Calculated properties

Crystal, Space group, Case, experiment, Theory, Remark, Result
BiAsSeTe₂, "R3m, rhombohedral", -, -, LDA, -, E_form -0.16 eV/atom
MoS₂ (molybdenum(IV) sulfide), -, two-dimensional (2D) nanosheet, -, PBE+SOC, -, calculated min. direct gap 1.731 eV
W4S7Te, Cm, -, -, PET-MAD-S 1.6+D3(BJ) (machine-learned potential), -, volume per atom 19.1 Å3/atom
rock-salt LaSb, Fm-3m, -, -, PBEsol, without LO-TO splitting, maximum zone-center phonon frequency (no LO-TO splitting) 126 cm^-1
CdZnSeTe, P3m1, -0.8% uniaxial strain along [11-20], -, PBEsol, -, wavenumber of the lowest-lying optical phonon at the Brillouin zone centre (negative if imaginary) 37.92 cm^-1
Nb6WC2P5, P3m1, -, -, PET-OMAD-S (machine-learned potential), -, volume per atom 14.1 Å3/atom
Zr₂TiSnS₈, "P2/m, monoclinic", +0.75% axial strain in the [100] direction, -, LDA, -, volume per atom 20.3 Å3/atom
ordered Ge₀.₁₈₇₅Si₀.₈₁₂₅, "Cm, monoclinic", -1.6% (001) biaxial strain, -, Tersoff (force field), -, volume per atom 20.1 Å3/atom
TiHfS₂Se₂, "P3m1, trigonal", -, -, rev-vdW-DF2, -, calculated density 5.681 g cm⁻³; mean nearest-neighbour (NN) spacing 2.527 angstrom; cell parameter a 3.573 angstrom; c-axis lattice parameter 11.86 angstrom; mean Hf-site bond distance (CN = 6) 2.588 angstrom
As2AlB3N6, P3m1, at 8 GPa, -, r2SCAN+D3(BJ), -, density of electronic states g(E) within roughly 0.4 eV on either side of the Fermi level 0.170 states/eV per atom
InAl₂N₃, "P3m1, trigonal", -, -, GW (G₀W₀@PBE), -, calculated min. direct gap 2.136 eV
Sr₃Cd, "Fm3̄m, cubic", -, -, PBE, -, density of electronic states g(E) within roughly 0.2 eV on either side of the Fermi level 0.998 states/eV per atom; average Fermi velocity 2.798 10⁵ m/s
Sr₂TiNbO₆, "P4/mmm, tetragonal", -3% (001) biaxial strain, -, MACE-MPA-0 (machine-learned potential), -, strain energy 28.84 meV/atom; average in-plane stress (tensile positive) -12.80 GPa
Pb11Bi, Pmm2, -0.8% uniaxial strain along [001], -, PBEsol, doubtful, density of electronic states g(E) within roughly 0.4 eV on either side of the Fermi level 0.464 states/eV per atom
3R-MoSSe, -, "uniaxial ε_[112̄0] = +3%, ε⊥ = 0", -, vdW-DF2, -, strain energy 8.687 meV/atom; uniaxial stress σ (positive in tension) 4.061 GPa
Sr2CaO3, P-3m1, -1.2% biaxial strain in the (0001) plane, -, PBE, without LO-TO splitting, maximum zone-center phonon frequency (no LO-TO splitting) 465 cm^-1
ordered Ga₀.₅In₀.₅N, "R3̄m, rhombohedral", -, -, PBEsol, without LO-TO splitting, maximum zone-center phonon frequency (no LO-TO splitting) 562 cm^-1
SnHfO₃, -, two-dimensional (2D) nanosheet, -, PBEsol, -, cell parameter a 5.378 angstrom; mean nearest-neighbour (NN) spacing 2.090 angstrom; separation of the outermost nuclei along the surface normal 4.372 angstrom
Mg₂HfTiO₆, "Fm3̄m, cubic", -, -, MACE-MPA-0 (machine-learned potential), -, volume per atom 12.4 Å3/atom
Co₂Si (dicobalt silicide), "P6₃/mmc, hexagonal", P = 16 GPa, Co2Si (Pnma) at ambient pressure: volume 10.89 Å³/atom (diffraction), PBEsol, -, volume per atom 9.7 Å3/atom
Ga2AlNAs2, I-4m2, -, -, PET-MAD-S 1.6 (machine-learned potential), -, bulk modulus 91 GPa
alpha-sodium molybdate, -, -0.75% (111) biaxial strain, "unstrained Na2MoO4 (Fd-3m): optical gap 4.57 eV (absorption edge from [F(R)hv]^2 plot, UV-Vis diffuse reflectance)", PBE, -, calculated band-gap energy 4.34 eV
ordered Zr₀.₅Ti₀.₅Si₂, "F222, orthorhombic", +1.6% axial strain in the [010] direction, -, rSCAN, -, density of electronic states g(E) within roughly 0.2 eV on either side of the Fermi level 0.337 states/eV per atom
Mo3VS7Se, P3m1, -, -, rev-vdW-DF2, -, magnetic moment per atom 0.06 μB/atom